Computed values

Calculations on hcp Cu [P63/mmc] (+3% uniaxial strain along [11-20]) with EAM (force field) yield a cell volume per atom of 11.9 Å3/atom. In the lab, unstrained Cu (Fm-3m) shows a volume of 11.81 Å³/atom (diffraction).